Calculated properties

## Hf₂Pb₃O₇ (I4/mmm)
MACE-MPA-0 (machine-learned potential) results
volume per atom: 15 A^3/atom

## TiZrBa₂Se₆ (Pmm2), at 3 GPa
LDA results
volume per atom: 25 A^3/atom

## Co₃Mn (Pm3̄m)
PBEsol results
remark: doubtful
volume per atom: 10 A^3/atom

## Bi₃Sb₃Se₄Te₅ (Cm)
PET-OMat-S+D3(BJ) (machine-learned potential) results
volume per atom: 31 A^3/atom

## rock salt AgCl
PET-OMat-S+D3(BJ) (machine-learned potential) results
volume per atom: 21 A^3/atom
experimental value: volume 21.33 Å³/atom (diffraction)

## Bi₂GaIn (P3m1)
PBE+D3(BJ) results
volume per atom: 35 A^3/atom

## HfTa₆C₇ (Immm)
PET-OMAD-S (machine-learned potential) results
volume per atom: 11 A^3/atom

## GaAs, -0.8% biaxial strain in the (001) plane
PW91 results
volume per atom: 24 A^3/atom
experimental value: unstrained GaAs (F-43m): volume 22.59 Å³/atom (diffraction)

## Al₈Cu₂Ni₅Co (Cmmm)
PBEsol results
volume per atom: 12 A^3/atom

## SiGeP2O (P21)
SevenNet-l3i5 (machine-learned potential) results
volume per atom: 18 A^3/atom

## NiSi₃P₄ (I4̄2m)
PBEsol results
volume per atom: 17 A^3/atom
experimental value: volume 17.22 Å³/atom (diffraction)

## Ag₃LiCl₄ (C2/m)
PBE results
volume per atom: 21 A^3/atom

## Ga₂Er (P6/mmm)
SevenNet-0 (machine-learned potential) results
remark: doubtful: it relaxed to a cell whose proportions differ from the given one's by over 8%
volume per atom: 21 A^3/atom
experimental value: volume 20.66 Å³/atom (diffraction)

## HfZr3O8 (P-4m2)
r2SCAN results
volume per atom: 11 A^3/atom

## NiZr₂ (I4/mcm)
MACE-MPA-0 (machine-learned potential) results
volume per atom: 19 A^3/atom
experimental value: volume 18.47 Å³/atom (diffraction)

## Zn₂Cd₃S₅ (R3m), +1% uniaxial strain along [11-20]
PBE results
volume per atom: 24 A^3/atom

## Al₂Ti₄CN (P3̄m1), -3.6% biaxial strain in the (10-10) plane
PBEsol results
volume per atom: 13 A^3/atom

## VNb₃C₂ (P3m1)
PBE results
volume per atom: 13 A^3/atom

## ScInN2 (P4/mmm), -0.5% uniaxial strain along [110]
LDA results
volume per atom: 12 A^3/atom

## Zr₂WHfSi₄ (Pm)
PET-OMat-S (machine-learned potential) results
volume per atom: 17 A^3/atom

## rock salt CdS (Fm3̄m)
LDA results
volume per atom: 19 A^3/atom
experimental value: CdS (F-43m): volume 24.81 Å³/atom (diffraction)

## In₂Sc₄YN₇ (Cm)
PBEsol results
volume per atom: 12 A^3/atom

## Be₄I₅Br₃ (P1), -0.5% biaxial strain in the (001) plane
r2SCAN+D3(BJ) results
volume per atom: 32 A^3/atom

## ZnSn₂F₆ (Immm)
LDA results
volume per atom: 14 A^3/atom